Simulation summary

Q: What does DFT (PBE) give for SrHfZn2 [P4/mmm]?
A: The atomic volume is 22.5 Å^3/atom.

Q: What does DFT (PBEsol) give for gallium(III) phosphide [R3̄m] (+2% equibiaxial strain in (112̄0))?
A: The atomic volume is 20.8 Å^3/atom.
When unstrained GaP (F-43m) is measured, the volume is 20.24 Å³/atom (diffraction).

Task: estimate the DFT (r2SCAN) result for Sr₂SnPbO₆ [P4/mmm] (external pressure of 4 GPa).
Answer: atomic volume 13.9 Å^3/atom

Q: What does DFT (PBE) give for ZrTi5N6 [C2/m] (+1.2% uniaxial strain along [100])?
A: The atomic volume is 10.1 Å^3/atom.

Q: What does SevenNet-0 (machine-learned potential) give for MnZn₄ [Im3̄m] (remark: not the ground state)?
A: The atomic volume is 17.3 Å^3/atom.

Task: estimate the GFN1-xTB (tight binding) result for Ga₂AlP₂As [P3m1] (+2% [11̄00] uniaxial strain).
Answer: atomic volume 22.5 Å^3/atom

Q: What does CHGNet 0.3.0+D3(BJ) (machine-learned potential) give for Nb₂AsP [Pc] (+0.5% [010] uniaxial strain)?
A: The atomic volume is 16.4 Å^3/atom.

Task: estimate the DFT (PBEsol) result for SnSi₄CGe₄ [R3m].
Answer: atomic volume 20.2 Å^3/atom

Task: estimate the DFT (PBEsol) result for ZrNiSi₂ [Pmc2₁] (+1.5% equibiaxial strain in (100)).
Answer: atomic volume 15.0 Å^3/atom

Q: What does DFT (PBE) give for NiRu [R3̄m] (+1.2% equibiaxial strain in (0001))?
A: The atomic volume is 12.8 Å^3/atom.

Q: What does Stillinger-Weber (force field) give for Cd₃HgSe₂Te₂ [Pmm2]?
A: The atomic volume is 30.8 Å^3/atom.

Task: estimate the DFT (PBE) result for HfZrGe2O8 [I-4].
Answer: atomic volume 10.7 Å^3/atom

Q: What does PBE+D3(BJ) give for W2SSe3 [P-3m1]?
A: The atomic volume is 19.2 Å^3/atom.

Task: estimate the MACE-MPA-0 (machine-learned potential) result for Hf2PtNiSn2 [R3m].
Answer: atomic volume 20.3 Å^3/atom

Q: What does DFT (PBEsol) give for MgIn₃ [Pm3̄m]?
A: The atomic volume is 23.6 Å^3/atom.

Q: What does rev-vdW-DF2 give for Sn2Si4C3Ge3 [P3m1] (at 4 GPa)?
A: The atomic volume is 15.9 Å^3/atom.